Simulation summary

According to GW (G₀W₀@PBEsol), SnHfGe2O8 (Pmmm) has a theoretical band-gap energy of 3.2 eV.

According to PBEsol, BaScAu2Ga2 (P-3m1) has a theoretical band-gap energy of 0.0 eV.

When unstrained V3Sn (Pm-3n) is measured, the band gap is 0 eV (a metal, no gap). According to r2SCAN, A15 V3Sn (Pm-3n) (-1% uniaxial strain along [110]) has a theoretical band-gap energy of 0.0 eV.

At the LDA level, WNb5C3 (P3m1) shows a theoretical band-gap energy of 0.0 eV.

At the LAK level, TiPbF6 (Fm-3m) shows a theoretical band-gap energy of 4.4 eV.

According to OFR2, Y2LuGaN (P4/mmm) has a theoretical band-gap energy of 0.0 eV.

At the HSE06 level, Ga3AlBP5 (R3m) (-2.25% uniaxial strain along [11-20]) shows a theoretical band-gap energy of 1.5 eV.

At the HSE12 level, CuAuSrGe2 (I-4m2) ((001) biaxial strain, ε = +1.5%) shows a theoretical band-gap energy of 0.0 eV.

According to HISS+SOC, HgCd2Zn3Te6 (P3m1) has a theoretical band-gap energy of 1.2 eV.

At the HSE06 level, TiV2SiC4 (P3m1) shows a theoretical band-gap energy of 0.0 eV.

At the PBEsol level, V2MoO8 (Cmm2) (-2% biaxial strain in the (001) plane) (remark: doubtful: two programs disagree under PBEsol) shows a theoretical band-gap energy of 1.1 eV.

At the r2SCAN level, RhKS2 (P-3m1) shows a theoretical band-gap energy of 1.4 eV.

At the LDA level, Ti2HgCl4 (C2/m) (at 2 GPa) shows a theoretical band-gap energy of 0.2 eV.

According to HSE06, PtRhRuNb (Pmmm) has a theoretical band-gap energy of 0.0 eV.

According to EV93, Ruddlesden-Popper Ba2ZrO4 (I4/mmm) (-4.5% biaxial strain in the (001) plane) has a theoretical band-gap energy of 3.8 eV.

According to HSE06, PbSn4GeSi2 (Cm) ((001) biaxial strain, ε = -1.5%) has a theoretical band-gap energy of 0.0 eV.

At the HSE06+D3(BJ) level, Sn3S5Se (P31m) ((0001) biaxial strain, ε = +0.75%) shows a theoretical band-gap energy of 1.9 eV.

According to HSE06, AcScTeO6 (P312) (+2% uniaxial strain along [0001]) has a theoretical band-gap energy of 4.9 eV.

At the r²SCAN-L level, Mo3TiSi2C6 (P3m1) shows a theoretical band-gap energy of 0.0 eV.

As measured, unstrained As2SSe2 (amorphous) has an optical gap of 1.94 eV. At the B1WC level, As2SSe2 (R-3m) ((0001) biaxial strain, ε = +3%) shows a theoretical band-gap energy of 0.7 eV.

According to PBEsol, Zn2HgMgTe4 (P-4m2) has a theoretical band-gap energy of 0.7 eV.

At the LDA level, Al2TeSe4 (I4/m) (pressurized to 1.5 GPa) shows a theoretical band-gap energy of 1.3 eV.

According to GLLB-SC, CdZnTe2 (R3m) has a theoretical band-gap energy of 1.3 eV.

Experimentally, unstrained Ca3GeO (Imma) has a band gap of 0.8 eV (powder, diffuse reflectance). At the HSE06 level, cubic inverse perovskite Ca3GeO (-0.75% uniaxial strain parallel to [001]) shows a theoretical band-gap energy of 0.4 eV.

According to HSE06, half-Heusler PtTiGe (F-43m) has a theoretical band-gap energy of 1.6 eV.

At the HSE06 level, PbSnGe2 (P3m1) shows a theoretical band-gap energy of 0.0 eV.

At the r2SCAN level, MnBaO2 (Cmcm) shows a theoretical band-gap energy of 0.0 eV.

According to HSE06, Ti2HfSiO8 (Cmm2) (pressurized to 4.5 GPa) has a theoretical band-gap energy of 3.4 eV.

Experiment gives TiSnO3 (R-3) a band gap of 1.82 eV (powder, diffuse reflectance). According to HSE06, TiSnO3 (P21/m) has a theoretical band-gap energy of 3.2 eV.

At the r2SCAN level, HfSrSb (I4/mmm) shows a theoretical band-gap energy of 0.0 eV.

According to PBEsol+U, BaSbBiO6 (P312) has a theoretical band-gap energy of 1.8 eV.

According to HSE12s, Cd2Ge2PSbAs2 (C2) has a theoretical band-gap energy of 0.6 eV.